Computed values

Within PET-OMAD-S (machine-learned potential), α-cristobalite GeO2 (P41212) (+2% uniaxial strain along [100]) is found to have a volume of 15.0 Å³ per atom. As measured, unstrained GeO2 (P42/mnm) has a volume of 9.21 Å³/atom (diffraction).
Bi2S3 (bismuth(III) sulfide) (P2_1/m) was studied in PBEsol, where its bulk elastic modulus equals 23 GPa. When Bi2S3 (Pnma) is measured, the bulk modulus is 36.6 GPa.
Al3GaS4Te2 (Cm) was studied in PET-OMAD-S (machine-learned potential), where its formation energy equals -0.69 eV/atom.
Within r2SCAN, InN4Sr8 (R-3m) is found to have a volume of 31.3 Å³ per atom.